Calculated properties

| compound | symmetry | method | cell volume per atom [Å³/atom] | measured |
|---|---|---|---|---|
| ReAlGe | I4mm | DFT (r2SCAN) | 14.2 | - |
| SrAg4Ge2 | Cmmm | DFT (r2SCAN) | 20.4 | - |
| RuMo2Se4 | P-1 | DFT (r2SCAN) | 21.8 | - |
| Sr2IrCu | R3m | optB86b-vdW | 30.2 | - |
| beta-NaFeO2-type LiGaS2 | - | DFT (r2SCAN) | 20.1 | volume 19.90 Å³/atom (diffraction) |
| Cd2SnSiP4 | I-4 | DFT (r2SCAN) | 23.3 | - |
| MgB2O4 | C2/c | HSEsol | 7.7 | - |
| Mg2HgS3 | Cmc21 | DFT (r2SCAN) | 23.6 | - |